TiTa₂N₃ (I4/mmm) by PET-MAD-S 1.6 (machine-learned potential) (remark: without LO-TO splitting) → highest optical phonon frequency at Γ 654 cm⁻¹
GeZrN₂ (P6̄m2) by DFT-PBE → formation energy -0.4 eV/atom
SnGe7Si2 (R3m) by GFN1-xTB (tight binding) → atomic volume 25 Å3/atom
silver bismuth tetraiodide (AgBiI₄) (Imma), shear strain of +3% between the [100] and [001] directions by PBE0@PBE → calculated band-gap energy 2.7 eV; vs measured: unstrained AgBiI4 (rudorffite, hexagonal setting, R-3m): band gap = 1.72 eV (powder, UV-vis diffuse reflectance)
Pd₂RuPtSi₈ (Pmm2) by DFT-PBEsol → DOS within ~0.4 eV of E_F 0.233 states/eV per atom
SnC₂O₆ (C2) by SevenNet-l3i5 (machine-learned potential) (remark: without LO-TO splitting) → highest optical phonon frequency at Γ 1093 cm⁻¹
In₂BAs₃ (P3m1), biaxially strained by +2% in the (0001) plane by PET-OMAD-S (machine-learned potential) → strain-induced change in total energy 6.275 meV/atom, average in-plane stress (tensile positive) 2.116 GPa
CdZn₅S₆ (P3m1) by PBEsol+U → average electron effective mass 0.17 mₑ
MoNbS₂Se₂ (P6̄m2), using the MoReS₂Se₂ cell parameters by DFT-PBE → DOS within ~0.2 eV of E_F 0.649 states/eV per atom
In₅GaAs₆ (Pm), biaxially strained by -0.75% in the (010) plane by DFT-PBE → lattice parameter along the a axis 7.430 Å, lattice parameter b 4.344 Å, lattice constant c 10.50 Å, ρ_calc 5.355 g/cm3, average nearest-neighbour interatomic distance 2.606 Å, minimum first-shell coordination distance d_min of Ga 2.501 Å
ordered GaTe₀.₅Se₀.₅ (R3m) by PBE+D3(BJ) → formation energy -0.4 eV/atom
rock-salt BaSe (Fm-3m), at 1 GPa by DFT (r2SCAN) → hole eff. mass (directional harmonic avg.) 0.497 mₑ
YFe8CoGe2 (I41/amd) by DFT-PBE → atomic volume 13 Å3/atom
Pb3GaPO7 (P63mc) by DFT-PBE → calculated band-gap energy 2.6 eV
In6PAs2Sb3 (Cm), +1% biaxial strain in the (100) plane by r²SCAN+rVV10 → DOS within ~0.4 eV of E_F 0.406 states/eV per atom
chromium tribromide (CrBr₃), ultrathin sheet, ε_biax = +0.5% in plane by DFT-PBE → magnetic moment 0.8 μ_B/atom
Mg4TiSiO8 (F-43m) by MACE-MPA-0 (machine-learned potential) → Hill-averaged shear modulus G_H 90.31 GPa, polycrystalline Young's modulus (Hill) 228.2 GPa, C11 265.8 GPa, C12 108.2 GPa, C44 98.92 GPa, Poisson's ratio (Hill) 0.263
YFe₃ (R3̄m), biaxially strained by -1% in the (0001) plane by PET-OMat-S (machine-learned potential) → atomic volume 15 Å3/atom
LiBiGe₂O₆ (P4/mmm) by PET-OMat-S (machine-learned potential) → frequency of the lowest Γ-point optical mode (negative values denote imaginary frequencies) -201.8 cm⁻¹
InGaSTe (Fmmm), at a pressure of 3 GPa by DFT (r2SCAN) (remark: doubtful: the k-mesh, or the interpolation on it, may be too coarse) → atomic volume 25 Å3/atom
ScSi₂NbO₈ (I4̄m2), +3.6% equibiaxial strain in (001), other strain components zero by RPBE → average electron effective mass 2.33 mₑ
Fe₂CoNi (P6̄m2) by EAM (force field) → frequency of the lowest Γ-point optical mode (negative values denote imaginary frequencies) 78.74 cm⁻¹
lanthanum copper oxyselenide (LaCuOSe) (P4/nmm) by DFT-PBEsol → frequency of the lowest Γ-point optical mode (negative values denote imaginary frequencies) 57.42 cm⁻¹, average high-frequency dielectric constant 8.362, n_avg (long-wavelength limit, mean over directions) 2.892
CdI2-type tin diselenide by rev-vdW-DF2 → C33 28.04 GPa, C44 9.69 GPa